Formula, Symmetry, System, Theory, Remark, Result, measured
trigonal BaHfV2O8, P-3m1, -, r2SCAN, -, strongest infrared line 746 cm-1; strongest infrared line's intensity 9479 km/mol; total infrared intensity 14740 km/mol; highest polar longitudinal frequency 988 cm-1, -
double perovskite Sr2CaUO6, -, CB electrons, HSE06 with spin–orbit coupling, "The electrons are so heavy that they may hop rather than move in bands, which the calculation assumes", Seebeck coefficient at 600 K (doping 1e+18 per cm³) -808 μV/K; Seebeck coefficient at 600 K (doping 1e+19 per cm³) -609 μV/K; Seebeck coefficient at 600 K (doping 1e+20 per cm³) -410 μV/K; Seebeck coefficient at 600 K (doping 1e+21 per cm³) -206 μV/K, -
monoclinic NaGeNbO5, P21/c, -, HSE06, -, electronic permittivity 3.56; refractive index 1.89; birefringence 0.093; reflectance below the gap 0.094; electronic polarisability 11.3 Å³ per formula unit, -
orthorhombic silicon diphosphide, Pbam, -, r2SCAN with spin–orbit coupling, -, undoped carriers of each sign (900 K) 3.4e+16 per cm³, -
orthorhombic strontium molybdate, Cmcm, 300 K, r2SCAN, -, lattice thermal conductivity 3.6 W/(m K); isotopically pure lattice thermal conductivity 3.6 W/(m K); lattice thermal conductivity in 100 nm grains 2.9 W/(m K); lattice thermal diffusivity 1.9 mm²/s; isochoric heat capacity 1.92 MJ/(m³ K); heat capacity weighted anharmonic linewidth percent of frequency 3.7, "SrMoO4 (I41/a): thermal conductivity 4.2 W/(m K) (in the basal plane, 300 K)"
hexagonal BaCuP, P-6m2, -, r2SCAN, -, mean on site force constant (Ba) 71 N/m; mean on site force constant (Cu) 66 N/m; mean on site force constant (P) 97 N/m, -
hexagonal Zr3Cu4Ge2, P-62m, -, r2SCAN, -, highest mode slope 3.1 cm-1/GPa; highest mode Gruneisen parameter 1.72; least Gruneisen parameter of modes from 50 cm-1 1.4; bulk modulus 145 GPa, -
CrCl3, C2/m, at 300 K, r2SCAN+U+rVV10, -, lattice thermal conductivity within one 100 nm grain (a) 7.8 W/(m K); lattice thermal conductivity within one 100 nm grain (b) 7.3 W/(m K); lattice thermal conductivity within one 100 nm grain (c) 1.7 W/(m K), -
Ca2Pd3O8, R-3m, -, r2SCAN, -, electronic permittivity 6.23; ionic permittivity 4.35; refractive index 2.50; birefringence 0.638; reflectance below the gap 0.183; electronic polarisability 25.4 Å³ per formula unit, -
Th3P4-type Th3As4, -, -, r2SCAN+rVV10 and r2SCAN, -, mean electronic permittivity 19.94, -
rhombohedral NiCu, R-3m, -, PBEsol, -, resistivity at 300 K 11.0 μΩ cm, -
orthorhombic La5Y3O12, I212121, -, r2SCAN, -, mean longitudinal polar phonon 67 meV, -